Compound  Space group  System  Method  Remark  Result  expt.
Ta6B4C5  No. 12  without spin polarization  DFT (r2SCAN)  -  cell volume per atom 10.3 A^3/atom  -
ScZr3C4  No. 221  (100) surface  the study of adsorption in HSE06 (starting from r2SCAN's structures)  on one of two sides that nearly tie  E_ads(H) from HSE06 -1.57 eV  -
RbSc2Hf4B10O2  No. 156  -  DFT (r2SCAN)  -  modulus of rigidity 154 GPa; E 367 GPa  -
Mg2InSbO6  No. 146  -  r2SCAN+rVV10  -  bulk modulus K 159 GPa  -
Ir6CuBeGa4  No. 99  (001) surface  DFT (r2SCAN)  -  surface energy 2.07 J/m^2  -
SrC2  No. 12  -  HSE06 with spin-orbit coupling where it matters, over all directions  -  electron effective mass m* 0.53 m_e  -
TaMo35N19  No. 8  -  DFT (r2SCAN)  -  density of states at the Fermi energy 0.429 per eV per atom  -
Ba3Sc2N4  No. 15  -  DFT (r2SCAN)  -  cell volume per atom 20.3 A^3/atom  -
Hg2Zn2Se3S  C2  (102) surface  r2SCAN+rVV10  -  surface energy 0.44 J/m^2  -
TaW2C3  No. 189  interstitial H  DFT (r2SCAN)  -  binding energy of a single interstitial H atom -0.02 eV; partial atomic volume of a single added H atom 2.2 Å^3; total magnetic moment of the cell with one extra H atom relative to the pristine cell 0.00 Bohr magnetons  -
VSb2  No. 140  -  DFT (PBEsol)  -  bulk modulus K 115 GPa  -
Mo2C  No. 58  -  DFT (r2SCAN)  -  modulus of rigidity 158 GPa; E 404 GPa  Mo2C (Pbcn): shear modulus = 139 GPa (ultrasonic pulse-echo); Mo2C (phase not stated): Young's modulus = 533 GPa (ceramic, 298 K)
CsYSc3Ru3Sn  No. 119  -  DFT (r2SCAN)  -  cell volume per atom 23.8 A^3/atom  -
Rb2SrXeO6  No. 225  -  DFT (r2SCAN)  -  net magnetization 0.00 μ_B/atom  -
KCuTe  No. 194  -  r2SCAN+rVV10  -  modulus of rigidity 23 GPa; E 56 GPa  -
LuAgS2  No. 62  (100) surface  DFT (r2SCAN)  perhaps lowered by a distortion  surface energy 0.59 J/m^2  -
orthorhombic NaTaO3  No. 62  -  DFT (r2SCAN)  -  r2SCAN electronic dielectric constant 4.75  -
Si13Se2  No. 115  -  r2SCAN+rVV10  -  ΔEf -0.06 eV per atom  -
Mg3MnO4  No. 65  -  r2SCAN+U  -  ΔEf -2.76 eV per atom  -
CaCd2BeTe4  No. 82  -  r2SCAN+rVV10  -  ΔEf -0.71 eV per atom  -
SmHfTaO6  No. 19  -  hybrid DFT (HSE06)  4f levels left out  calculated bandgap 5.85 eV  -
In15IrO24  No. 148  -  hybrid DFT (HSE06)  -  calculated smallest direct gap 1.05 eV; calculated energy gap including spin-orbit interaction 0.71 eV; ρ 7.41 g/cm3; energy relative to competing phases 6 meV per atom  -
Ac3AgSiSe7  P63  -  an optimally tuned hybrid (PBE-based)  -  short-range HFX fraction αSR (tuned) 35.5 %; quadratic spread of the Wannier function used to tune the functional 2.69 Å²  -
alpha-HgI2  No. 137  -  HSE06+D3  -  calculated bandgap 2.05 eV  band gap = 2.13 eV